First-principles data

Crystal & Symmetry & Case & Theory & Remark & Result & experiment \\
\hline
antifluorite dipotassium selenide & - & (001)-plane biaxial strain: +3% & PBEsol+SOC & doubtful & hole mass (harmonic mean over directions) 2.774 m_e & - \\
ordered AgGaSe₀.₅Te₁.₅ & Pmm2 & at 4.5 GPa & PBE+D3(BJ) & doubtful & density of states within about 0.2 eV of the Fermi level 0.423 states/eV per atom & - \\
ordered Ba₀.₅Ca₀.₅RuO₃ & Imm2 & in the BaSrRu₂O₆ lattice & DFT (r2SCAN) & - & magnetic moment 0.40 μB per atom & - \\
TiBiFe₂O₆ & R3 & - & MACE-MPA-0 (machine-learned potential) & - & volume 12.2 Å³ per atom & - \\
niobium monophosphide & P6̄m2 & - & DFT (LDA) & - & density of states within about 0.2 eV of the Fermi level 0.304 states/eV per atom; mean Fermi velocity 3.095 10⁵ m/s & - \\
InAl₂P₃ & P3m1 & - & DFT-PBE & - & hole mass (harmonic mean over directions) 0.307 m_e; shear modulus (Hill average) 41.09 GPa; Young's modulus (Hill average) 104.0 GPa; elastic constant C11 135.5 GPa; elastic constant C12 46.21 GPa & - \\
Ti₂PtAg & P4/mmm & - & PET-OMat-S (machine-learned potential) & without LO-TO splitting & highest zone-center phonon 242 cm⁻¹ & - \\
ordered Ge₀.₅Si₀.₅O₂ & C222₁ & under +3.6% shear between [010] and [100] & mBJ & - & theoretical smallest direct gap 6.502 eV & - \\
ordered Mo₀.₅W₀.₅STe & - & two-dimensional structure & r2SCAN+rVV10 & doubtful & electron affinity 4.81 eV & - \\
BaSc₂ZrO₆ & R32 & - & HSE03 & - & theoretical smallest direct gap 4.279 eV & - \\
VNi₂Pb & Fm3̄m & - & revPBE & - & theoretical band gap 0.00 eV & - \\
Fe4STe3 & Pmm2 & +2% biaxial strain in the (100) plane & DFT (r2SCAN) & - & density of states within about 0.2 eV of the Fermi level 0.634 states/eV per atom; spin polarisation near the Fermi level 15.60 %; largest spin moment on one atom 2.630 μB & - \\
Y6AlGaN8 & C2/m & - & SCAN & - & theoretical smallest direct gap 1.258 eV & - \\
Ti₅MoC₆ & C2/m & - & PET-OMat-S (machine-learned potential) & - & bulk modulus 265 GPa & - \\
wurtzite cadmium(II) telluride & - & starting from the wurtzite structure & DFT (LDA) & - & volume 33.1 Å³ per atom & CdTe (F-43m): volume = 34.01 Å³/atom (diffraction) \\
chalcopyrite MgSiAs2 & I-42d & - & DFT-PBEsol & doubtful & static dielectric constant 12.6 & - \\
CrFeSeTe & P3m1 & - & DFT-PBEsol & doubtful & density of states within about 0.2 eV of the Fermi level 0.539 states/eV per atom; spin polarisation near the Fermi level 70.08 % & - \\
ordered In₀.₅Al₀.₅Sb & P4̄m2 & under +4.5% shear between [001] and [110] & DFT (LDA) & - & lowest optical phonon at the zone centre (negative if imaginary) 47.60 cm⁻¹ & - \\
Al3NAs2 & P3m1 & - & PET-OMat-S+D3(BJ) (machine-learned potential) & - & volume 18.2 Å³ per atom & - \\
O1-nickel(IV) oxide & - & (0001)-plane biaxial strain: +1% & PBE+D3(BJ) & - & lowest optical phonon at the zone centre (negative if imaginary) 474.3 cm⁻¹ & - \\
Hf₂CSi & Pmmn & at 3 GPa & DFT-PBEsol & - & density of states within about 0.2 eV of the Fermi level 0.269 states/eV per atom & - \\
LiGa₂ & P6/mmm & - & DFT-PBEsol & - & lowest optical phonon at the zone centre (negative if imaginary) 54.43 cm⁻¹ & - \\
Mg2TiSiO6 & Cm & - & DFT (LDA) & - & theoretical band gap 3.44 eV & - \\
ordered Ge₀.₅Si₂Sn₀.₅C₂ & P3m1 & (0001)-plane biaxial strain: +0.75% & rev-vdW-DF2 & - & lattice constant a 3.115 Å; lattice constant c 16.17 Å; density 4.296 g/cm³; mean distance to the nearest neighbour 1.995 Å; shortest distance from Ge to its first shell of neighbours 2.501 Å; longest distance from Ge to its first shell of neighbours 2.501 Å & - \\